Simulation summary

| Formula | Symmetry | System | Functional | Remark | Result | observed |
|---|---|---|---|---|---|---|
| aluminum vanadate (AlVO4) | P2/c, #13 | germanium substituting for aluminum (Ge_Al), site fraction 1/4 | mTASK | - | net spin magnetisation per cell 1 Bohr magnetons; largest local magnetic moment (spin contribution) 1.065 Bohr magnetons | - |
| clinohedrite (CaH2ZnSiO5) | - | neutral silicon monovacancy (VSi), supercell of 40 atoms | HSE06 hybrid DFT | - | calculated widest DOS gap near the Fermi level EF 2.459 eV; calculated E_gap (HOMO-LUMO) 2.459 eV; net spin magnetisation per cell 2 Bohr magnetons; largest local magnetic moment (spin contribution) 0.728 Bohr magnetons | - |
| Ga5AlAs2Sb4 | Pm | neutral Sb interstitial, 24-atom cell, from the pure elements | r2SCAN meta-GGA | - | energy of formation 3.5 eV | - |
| CoPd(11-20) surface | P-6m2, #187 | 6.6 Å thick film | GGA-PBEsol | - | E_surf 2.1 J m-2 | - |
| NbPt12Zn3 | P4/mmm, #123 | gallium substituting for platinum (GaPt) (site 2 of 5), site fraction 1/24 | r2SCAN meta-GGA | - | length of lattice vector a 3.946 angstrom; c-axis lattice parameter 15.37 angstrom; average bond length at the dopant site (12 nearest neighbors) 2.724 angstrom; ΔV_atom/V_atom -0.219 % | - |
| Ti6CO2(001) surface | Pnnm, #58 | 13.3 Å thick film | HSE06 hybrid DFT | - | density of states N(E) averaged over approximately EF ± 0.2 eV 0.422 states/eV per atom | - |
| plumboselite (Pb3SeO5) | Cmc21, #36 | - | r2SCAN+rVV10 | - | length of lattice vector a 10.53 angstrom; unit cell dimension b 10.63 angstrom; c-axis lattice parameter 5.730 angstrom; crystal density 8.085 g/cc; average nearest-neighbour interatomic distance 1.989 angstrom; mean interlayer spacing ⟨d⟩ 5.316 angstrom | a = 10.538, b = 10.745, c = 5.758 Å (diffraction, on the paper's own axes), density = 7.98 g/cm³ (orthorhombic, X-ray density) |
| SiGe | Pmmn | Bi substituting for Si, 1 in 16 | r2SCAN meta-GGA | - | substitutional energy 1.6 eV | - |
| CsCrSe2 | R-3m, #166 | - | HSE06 hybrid DFT | - | calculated band gap 1.7 eV | - |
| barium zirconate (BaZrO3) | I4/mcm, #140 | yttrium substituting for barium (YBa), site fraction 1/8 | r2SCAN+D3(BJ) | - | substitutional energy 1.7 eV | - |
| TaIr3(0001) surface | R-3m, #166 | 4.5 Å thick film | r2SCAN+SOC | - | density of states N(E) averaged over approximately EF ± 0.2 eV 1.129 states/eV per atom | - |
| RbCo2Se2 | I4/mmm, #139 | - | MACE-MPA-0 (machine-learned potential) | - | B0 32 GPa | - |
| Sc2Zn3In3 | Pmmm | Nb substituting for Sc, 1 in 8 | HSE06 hybrid DFT | - | substitutional energy 1.0 eV | - |
| Ti3Nb2Cr2 | C2/m, #12 | - | HSE06 hybrid DFT | - | density of states N(E) averaged over approximately EF ± 0.4 eV 0.826 states/eV per atom | - |
| LaTa2Ru3 | P4/mmm | (110) surface, 4.4 Å film | r2SCAN+SOC | - | E_vac − EF 3.8 eV | - |
| Hf3S2SeTe3 | P31m, #157 | 2D sheet, N = 3 layers | DFT-LDA | - | density of states N(E) averaged over approximately EF ± 0.2 eV 0.212 states/eV per atom | - |
| Ca2WO5 | C2, #5 | - | DD-PBE0 | - | calculated band gap 5.9 eV | - |
| BaInGa2Ge(100) surface | C2, #5 | 9.7 Å thick film | mBEEF | - | E_vac − EF 3.7 eV | - |
| ordered Ti2PtSi0.5Ge1.5 | Amm2, #38 | - | r2SCAN meta-GGA | - | enthalpy of formation -0.8 eV atom⁻¹ | - |
| β-zinc diphosphide | P21/c, #14 | copper substituting for zinc (CuZn) (site 1 of 2), site fraction 1/8 | r2SCAN meta-GGA | - | length of lattice vector a 8.861 angstrom; unit cell dimension b 7.272 angstrom; c-axis lattice parameter 7.358 angstrom; average bond length at the dopant site (4 nearest neighbors) 2.265 angstrom; ΔV_atom/V_atom -1.567 % | - |
| LuScNi2Ga4 | Amm2, #38 | - | HISS | - | average volume per atom 16 Å3/atom | - |
| BaNiGe | Pnma, #62 | antimony substituting for germanium (SbGe), site fraction 1/8 | GGA-PBEsol | - | substitutional energy -0.4 eV | - |
| CaF2 | Fm-3m | Ni substituting for Ca, 1 in 8 | HSE06 hybrid DFT | doubtful: it includes the strain energy of another functional's geometry | substitutional energy 6.5 eV | - |
| MoRhP | Pnma | (010) surface, 7.8 Å film | HISS | - | calculated band gap 0.0 eV | - |
| Cd2TaNbO7 | Cm, #8 | - | WC | doubtful | hole effective mass mh* harmonically averaged over directions 1.681 m_e | - |
| Ti2RhSi2 | C2/m, #12 | - | vdW-DF2 | - | enthalpy of formation -0.6 eV atom⁻¹ | - |
| ordered In0.5Ga0.5S0.25Se0.75 | P3m1, #156 | neutral gallium monovacancy (VGa) (site 2 of 4), supercell of 48 atoms | rVV10 | - | calculated E_gap (HOMO-LUMO) 0.000 eV | - |
| CsYMnBr6 | P312 | (11-20) surface, 3.5 Å film | r2SCAN+rVV10 | - | magnetic moment per atom 0.6 Bohr magnetons per atom | - |
| geikielite (MgTiO3) | R-3 | - | vdW-DF3-opt1 | - | average volume per atom 10 Å3/atom | volume = 10.25 Å³/atom (diffraction) |
| MgSn5Te6(010) surface | C2/m, #12 | 19.8 Å thick film | vdW-DF3-opt1 | doubtful: it includes the strain energy of another functional's geometry | E_surf 0.5 J m-2 | - |
| Mg2ZnAl3Sb3Te3 | Cm, #8 | - | HSE06 hybrid DFT | - | enthalpy of formation -0.6 eV atom⁻¹ | - |
| NbPt8(001) surface | I4/mmm, #139 | 7.8 Å thick film | rMS-RPBEl | doubtful: it includes the strain energy of another functional's geometry | E_surf 2.3 J m-2 | - |